formula & symmetry & system & measured & functional & calculated band-gap energy [eV] \\
\hline
rubidium potassium chloride (RbK₅Cl₆) & C2/m & - & - & DFT (PBEsol) & 5.09 \\
GeSiN2O & Cm & - & - & HSE03 & 4.95 \\
α-CsCl & Pm-3m & (110) surface, 8.6 Å film & bulk CsCl (Pm-3m): band gap = 8.3 eV & HSE06@PBE & 5.56 \\
strontium rhodium germanide (SrRh₂Ge₂) & I4/mmm & (101) surface plane, 7.9 Å thick layer & - & r2SCAN meta-GGA & 0.00 \\